Calculated properties

Q: What does r2SCAN meta-GGA give for CaB$_{12}$H$_{12}$ (C2/c, monoclinic)?
A: The volume is 9.2 Å³/atom.
As measured, it has a volume of 9.31 Å³/atom (293 K, diffraction).

Task: estimate the r2SCAN meta-GGA result for Zr$_4$V$_3$Mn$_5$ (Amm2, orthorhombic).
Answer: volume 16.5 Å³/atom

Task: estimate the r2SCAN meta-GGA result for LiCd4As3 (R-3m).
Answer: volume 23.4 Å³/atom

Task: estimate the r2SCAN meta-GGA result for Sc6IrSn2 (P-62m).
Answer: volume 22.6 Å³/atom

Task: estimate the r²SCAN+rVV10 result for CaMgBiI (R$\bar{3}$m, rhombohedral).
Answer: volume 34.1 Å³/atom

Task: estimate the r2SCAN meta-GGA result for Sr$_9$In$_4$ (I4/m, tetragonal).
Answer: volume 40.2 Å³/atom

Task: estimate the r2SCAN meta-GGA result for ordered Ba$_{0.5}$Ca$_{0.5}$Au (Amm2, orthorhombic).
Answer: volume 29.6 Å³/atom

Task: estimate the r2SCAN meta-GGA result for Sb3O7 (Imma).
Answer: volume 13.6 Å³/atom

Task: estimate the r2SCAN meta-GGA result for MgPd$_3$Sn$_2$ (C2/m, monoclinic).
Answer: volume 18.8 Å³/atom

Task: estimate the r2SCAN meta-GGA result for Zr$_3$Sb (I$\bar{4}$, tetragonal).
Answer: volume 23.2 Å³/atom

Task: estimate the r2SCAN meta-GGA result for LaAuOS (P2$_1$, monoclinic).
Answer: volume 24.2 Å³/atom

Q: What does r2SCAN meta-GGA give for V$_4$AsPN$_2$ (P$\bar{6}$m2, hexagonal)?
A: The volume is 11.5 Å³/atom.